Computed values

CsO [Immm] was studied in PBEsol, where its calculated density equals 4.870 g/cc, its average nearest-neighbour interatomic distance equals 2.205 Å, its length of lattice vector a equals 4.289 Å, its lattice parameter b equals 6.359 Å, its c lattice constant equals 7.446 Å and its mean interatomic distance between cesium and its 6 nearest neighbouring atoms equals 2.972 Å. When it is measured, the density is 4.7 g/cm³ (orthorhombic) and a = 4.322 Å (experimental cell quoted beside DFT, on the paper's own axes).
ordered Rb0.5K0.5Cl [P4/mmm] (m/n superlattice, m = 2, n = 2) was studied in RPBE, where its cell volume per atom equals 33 Å³/atom.
Within PBE+D3(BJ), a two-dimensional structure of AsSbSe<sub>2</sub>Te (two layers, parallel, Se over Se) (remark: doubtful) is found to have an electron affinity of 4.9 eV.
Within PET-MAD-S 1.6 (machine-learned potential), trigonal Ag<sub>3</sub>Au<sub>3</sub>Li<sub>2</sub> [P-3m1] (2 + 2 superlattice) is found to have a formation energy from the elements of -0.2 eV/atom.